Computed values

MoGaO3 in P21/m by HSE06 (remark: not the ground state) => formation energy from the elements -1.68 eV/atom
CdCo3Al2 in P4/mmm by PET-OMat-S (machine-learned potential) => formation energy from the elements -0.27 eV/atom
orthorhombic perovskite yttrium indate, -1.6% biaxial strain in the (010) plane by r²SCAN => V/N 12.8 A^3/atom [measured: unstrained YInO3 (P63cm): volume = 13.86 Å³/atom (diffraction)]
Ca2LaO3 in P-3m1 by PBEsol+SOC => N(E) within ~0.2 eV of E$_F$ 0.213 states/eV per atom
Ti$_2$VPd in P4$_2$/mmc, #131 by PET-MAD-S 1.6 (machine-learned potential) => bulk modulus K 145 GPa
AlRh2Si in P4/mmm by r²SCAN => in-plane ρλ product 14.09 10⁻¹⁶ Ω m², product of resistivity and electron mean free path along the c direction 9.597 10⁻¹⁶ Ω m²
KNaSn$_2$Cl$_6$ in R3, #146 by HSE06 => calculated minimum direct energy gap 4.191 eV
MgPb$_2$Se$_3$ in P$\bar{3}$m1, #164, +1.2% biaxial strain in the (0001) plane by r²SCAN => V/N 26.8 A^3/atom
PbHgS$_2$ in Pmc2$_1$, #26 by HSE03 => calculated minimum direct energy gap 1.956 eV
BeSe2 in C2/m by r²SCAN (remark: doubtful) => N(E) within ~0.2 eV of E$_F$ 0.162 states/eV per atom, average electron speed at the Fermi level 5.115 10⁵ m/s
LN-type zinc metatitanate, +3% biaxial strain in the (0001) plane by r²SCAN => strain perpendicular to the (0001) plane -2.503 %
potassium hexafluoroiridate(V) in R$\bar{3}$m, #166 by LDA => max. atomic spin moment m$_s$ 1.152 μ_B
Ir$_2$InPb in P4/mmm, #123 by MACE-MPA-0 (machine-learned potential) => minimum optical phonon frequency ω$_{min}$ at the Γ point (imaginary modes negative) 49.43 cm⁻¹
Zr$_6$MnIn$_2$ in P$\bar{6}$2m, #189 by SevenNet-l3i5 (machine-learned potential) => formation energy from the elements -0.21 eV/atom
CuAgIn2S4 in I-4 by GAM => formation energy from the elements -0.37 eV/atom
Zr$_4$CN$_3$ in Pmmm, #47 by WC => calculated E$_g$ 0.00 eV
HfTiNbN$_3$ in I4mm, #107, at 4.5 GPa by OFR2 => V/N 10.5 A^3/atom
C4BiSbO6 in Cm by r²SCAN+D4 (remark: doubtful: it includes the strain energy of another functional's geometry) => formation energy from the elements -0.93 eV/atom
Ag$_2$CdGeTe$_4$ in I$\bar{4}$, #82 by PBEsol => formation energy from the elements -0.11 eV/atom
Sr$_2$OPo in P4/nmm, #129, +1.5% shear strain between [001] and [110] by PBEsol => strain energy E$_s$ 0.278 meV/atom, shear component of the stress tensor 0.218 GPa
GaAsS4 in I-4 by LDA (remark: doubtful: it relaxed to a cell whose proportions differ from the given one's by over 8%) => bulk modulus K 28 GPa
Li$_2$Ga$_2$S$_3$Se in C2, #5 by HISS => V/N 20.5 A^3/atom
caesium tungstate in I$\bar{4}$2m, #121 by PBEsol => electron band mass 0.61 mₑ
In$_4$GaAsP$_4$ in R3m, #160 by PET-OMat-S (machine-learned potential) => formation energy from the elements -0.24 eV/atom
SiB in R3m, #160 by r²SCAN+SOC => N(E) within ~0.2 eV of E$_F$ 0.213 states/eV per atom, average electron speed at the Fermi level 13.33 10⁵ m/s
FePt$_2$Ni in P4/mmm, #123, -2.25% uniaxial strain along [001], other dimensions held by LDA => total magnetic moment per atom 1.13 μ_B/atom
La2AsS in P4/mmm by N12 => N(E) within ~0.2 eV of E$_F$ 0.489 states/eV per atom, average electron speed at the Fermi level 5.163 10⁵ m/s, G$_{VRH}$ 42.22 GPa, Hill-averaged Young's modulus 106.7 GPa, C11 127.2 GPa, C12 73.62 GPa
ordered ZrS$_{1.5}$Te$_{0.5}$ in P3m1, #156, +1% biaxial strain in the (0001) plane, other dimensions held by rVV10 => minimum optical phonon frequency ω$_{min}$ at the Γ point (imaginary modes negative) 24.88 cm⁻¹
Ba$_2$SeSI$_2$ in C2, #5 by r²SCANh => calculated E$_g$ 1.94 eV
In$_5$AlP$_4$Sb$_2$ in P3m1, #156, +1.5% uniaxial strain along [1-100] by SevenNet-l3i5 (machine-learned potential) => minimum optical phonon frequency ω$_{min}$ at the Γ point (imaginary modes negative) 21.62 cm⁻¹
SrCaPtCu in F$\bar{4}$3m, #216 by LAK => formation energy from the elements -0.51 eV/atom
TaMoGa in I4mm, #107 by HSE06 => N(E) within ~0.2 eV of E$_F$ 0.183 states/eV per atom, average electron speed at the Fermi level 3.961 10⁵ m/s, G$_{VRH}$ 110.7 GPa, Hill-averaged Young's modulus 282.0 GPa, C11 326.8 GPa, C12 152.1 GPa